Formula  Space group  System  Functional  Remark  Result  measured
LiMgPdSn  P-42m, #111  -  PBEsol  -  density of states within about 0.4 eV of the Fermi level 0.285 states/eV per atom; energy relative to the F-43m order 52.04 meV/atom  -
Ca4Cu5Ga2Zn  Amm2, #38  -  r2SCAN+D3(BJ)  -  density of states within about 0.4 eV of the Fermi level 0.410 states/eV per atom  -
O8Pt3  R-3, #148  under biaxial strain of -1% in the (0001) plane  r2SCAN  -  density of states within about 0.4 eV of the Fermi level 0.593 states/eV per atom; energy relative to the unstrained cell 2.181 meV/atom; mean in-plane stress, positive in tension -3.013 GPa  -
Ga5Ir2  C2/c, #15  -  r2SCAN  -  density of states within about 0.4 eV of the Fermi level 0.167 states/eV per atom  -
Co2PdSe4  P-1, #2  C2/m site ordering  HSEsol  -  density of states within about 0.4 eV of the Fermi level 0.303 states/eV per atom  -
ordered In0.625Ga0.375Bi  C2/m, #12  -  LDA  -  density of states within about 0.4 eV of the Fermi level 0.566 states/eV per atom  -
TaNbCo4  P-3m1  -  r2SCAN  -  density of states within about 0.4 eV of the Fermi level 1.196 states/eV per atom; spin polarisation near the Fermi level -16.03 %; largest spin moment on one atom 1.767 μB  -
HfO8TaTi2  C2/m, #12  (001)-plane biaxial strain: +4.5%, cell clamped out of plane  r2SCAN  -  density of states within about 0.4 eV of the Fermi level 0.214 states/eV per atom; spin polarisation near the Fermi level 94.13 %; largest spin moment on one atom 0.461 μB; energy relative to the unstrained cell 71.01 meV/atom; mean in-plane stress, positive in tension 20.66 GPa  -
AlMnNi5  P4/mmm, #123  -  PBEsol  not the ground state  density of states within about 0.4 eV of the Fermi level 1.050 states/eV per atom; shear modulus (Hill average) 63.53 GPa; Young's modulus (Hill average) 169.2 GPa; largest spin moment on one atom 2.655 μB; Poisson's ratio (Hill average) 0.332; longitudinal speed of sound in a polycrystal 5.775 km/s  -
Np2Te5  P42/nmc, #137  +1.5% strain along [110], no Poisson relaxation  HSE06  -  density of states within about 0.4 eV of the Fermi level 0.544 states/eV per atom; spin polarisation near the Fermi level 47.26 %; largest spin moment on one atom 3.724 μB  -
Li2S6SrY3  C2/m, #12  -  HSE06  -  density of states within about 0.4 eV of the Fermi level 0.210 states/eV per atom; shear modulus (Hill average) 36.21 GPa; Young's modulus (Hill average) 89.81 GPa; Poisson's ratio (Hill average) 0.240; longitudinal speed of sound in a polycrystal 5.453 km/s; transverse speed of sound in a polycrystal 3.189 km/s  -
BC2Ca3La6Sn3  C2/m, #12  -  PBEsol  -  density of states within about 0.4 eV of the Fermi level 0.472 states/eV per atom  -
AgAu5Sb4Sn4  P-1, #2  P = 4 GPa  r2SCAN  -  density of states within about 0.4 eV of the Fermi level 0.366 states/eV per atom  -
Mn4MoTi3  Fmmm, #69  -  PBEsol  -  density of states within about 0.4 eV of the Fermi level 0.819 states/eV per atom; spin polarisation near the Fermi level -16.37 %; largest spin moment on one atom 0.347 μB  -
Li3MgPd4Zn4  Cm, #8  -  r2SCAN+D3(BJ)-ATM+SOC  -  density of states within about 0.4 eV of the Fermi level 0.247 states/eV per atom  -
Al7FeNb2Ti2  Imm2, #44  -  vdW-DF  -  density of states within about 0.4 eV of the Fermi level 0.617 states/eV per atom  -
Al5HfMn2  I4/mmm, #139  -  MS-B86bl  -  density of states within about 0.4 eV of the Fermi level 0.390 states/eV per atom; largest spin moment on one atom 2.539 μB  -
HfIr2Sc  P4/mmm, #123  -  PBEsol  -  density of states within about 0.4 eV of the Fermi level 0.701 states/eV per atom; energy relative to the Fm-3m order 6.282 meV/atom  -
MnGa2Al6  P-62m  P-62m order with 0% unlike pairs  LDA  -  density of states within about 0.4 eV of the Fermi level 0.404 states/eV per atom  -
Ir2NiOsTa2Zn2  C222, #21  -  PBEsol  -  density of states within about 0.4 eV of the Fermi level 0.422 states/eV per atom  -
In3S4  Fd-3m, #227  -  AM05  -  density of states within about 0.4 eV of the Fermi level 0.335 states/eV per atom  -
hcp Co  -  two-up, two-down spin sequence  PBEsol  doubtful  density of states within about 0.4 eV of the Fermi level 1.574 states/eV per atom  -
oxyvanite (O5V3)  -  P = 2.5 GPa  r2SCAN  -  density of states within about 0.4 eV of the Fermi level 0.489 states/eV per atom; spin polarisation near the Fermi level 99.91 %; largest spin moment on one atom 1.736 μB  O5V3 (P2/c) at ambient pressure: ordered moment = 1.28 μB (for V, 1.5 K, neutron powder diffraction)
NpSn3  P4/mmm, #123  -  r2SCAN+SOC  -  density of states within about 0.4 eV of the Fermi level 0.692 states/eV per atom; largest spin moment on one atom 3.668 μB; largest orbital moment on one atom, in size 1.524 μB  NpSn3 (AuCu3 type, Pm-3m): ordered moment = 0.29 μB (for Np, from Mössbauer effect, not neutrons)